First-principles data

Crystal, Space group, System, experimental value, Functional, Remark, Result
hafnium oxide (HfO₂), "P6₄22, no. 181", 4 GPa, HfO2 (P21/c) at ambient pressure: volume = 11.53 Å³/atom (diffraction), DFT-PBE, -, average volume per atom 16.6 Å3/atom
niobium dioxide (NbO₂), "I4₁/amd, no. 141", "+3% biaxial strain parallel to (001), zero out-of-plane strain", -, DFT-PBE, -, average DOS within approximately ±0.2 eV of the Fermi level 0.347 states/eV per atom; energy relative to the unstrained structure 41.03 meV atom⁻¹; mean in-plane stress (negative in compression) 16.31 GPa
BaSrPb₂O₆, "P4/mmm, no. 123", -, -, MACE-MPA-0 (machine-learned potential), -, bulk modulus B_0 106 GPa
indium fluoride (InF₃), "Pm3̄m, no. 221", under biaxial strain of -2.4% in the (001) plane, unstrained InF3 (R-3c): band gap = 8.2 eV, HSE06@PBE, -, theoretical E_g 6.22 eV
PbSnCdSe₃, "I4mm, no. 107", -, -, PET-OMAD-S (machine-learned potential), without LO-TO splitting, highest Γ-point phonon frequency 158 1/cm
AlSn, "P6̄m2, no. 187", -, -, DFT-r2SCAN, -, average DOS within approximately ±0.2 eV of the Fermi level 0.356 states/eV per atom
GePbO2, P4mm, at 3 GPa, -, DFT-PBEsol, -, average volume per atom 15.0 Å3/atom
CdZnS₂, "P3m1, no. 156", under biaxial strain of +3% in the (112̄0) plane, -, DFT-PBEsol, -, average volume per atom 22.6 Å3/atom
SnSi₄C, "P3m1, no. 156", under biaxial strain of -0.8% in the (0001) plane, -, DFT-PBEsol, -, theoretical E_g 0.00 eV
In3BP2As2, Cm, -, -, DFT-PBE, -, formation energy per atom -0.01 eV per atom
Mo₂SeTe₃, "P3m1, no. 156", "ε = +2% along [0001], all other strain components zero", -, rVV10, -, lowest ω_opt(Γ) (< 0 if imaginary) 19.57 1/cm
Sb4TeSe, P-3m1, +2.25% uniaxial strain along [0001], -, DFT-PBEsol, -, ⟨ε_⊥⟩ -0.710 %
osmium diselenide (OsSe₂), "Pnnm, no. 58", -, -, HSEsol, -, theoretical E_g^dir 1.165 eV
HfZr, "P6̄m2, no. 187", -, -, rSCAN, -, average DOS within approximately ±0.2 eV of the Fermi level 0.759 states/eV per atom; mean Fermi speed 3.866 10⁵ m/s
LuYAl₂O₆, "P4/mmm, no. 123", 6 GPa, -, AM05, -, direction-averaged hole mass m_h (harmonic mean) 0.709 mₑ
CdMgSn₂O₆, "R3, no. 146", under biaxial strain of +1.2% in the (112̄0) plane, -, DFT-PBE, -, m_e* 0.22 mₑ
ScInAl2N4, I-4, "+2.4% uniaxial strain along [001], other dimensions held", -, DFT-PBEsol, -, theoretical E_g 2.39 eV
cubic SrTiO3, Pm-3m, at 4.5 GPa, SrTiO3 (Pm-3m) at ambient pressure: volume = 11.91 Å³/atom (diffraction), PET-OMat-S (machine-learned potential), -, average volume per atom 12.0 Å3/atom
ScTaV₂Re₂, "Imm2, no. 44", 12 GPa, -, DFT-PBE, -, average DOS within approximately ±0.2 eV of the Fermi level 0.449 states/eV per atom
Ba2BiTaO6, R-3, -, -, PET-OMat-S (machine-learned potential), -, average volume per atom 16.2 Å3/atom
Sn3GeSi2N8, Pm, +1.5% biaxial strain in the (001) plane, -, GLLB-SC, -, theoretical E_g^dir 2.859 eV
VSiC₂, "P6₃mc, no. 186", -, -, SevenNet-l3i5 (machine-learned potential), -, lowest ω_opt(Γ) (< 0 if imaginary) 92.30 1/cm
w-boron nitride, -, -, -, PET-OMAD-S (machine-learned potential), doubtful: it includes the strain energy of another functional's geometry, energy difference ΔE with respect to the P63/mmc phase -16.57 meV atom⁻¹
Mo₄Se₅S₃, "Cm, no. 8", "ε = +1% along [010], all other strain components zero", -, LAK, doubtful, m_e* 0.93 mₑ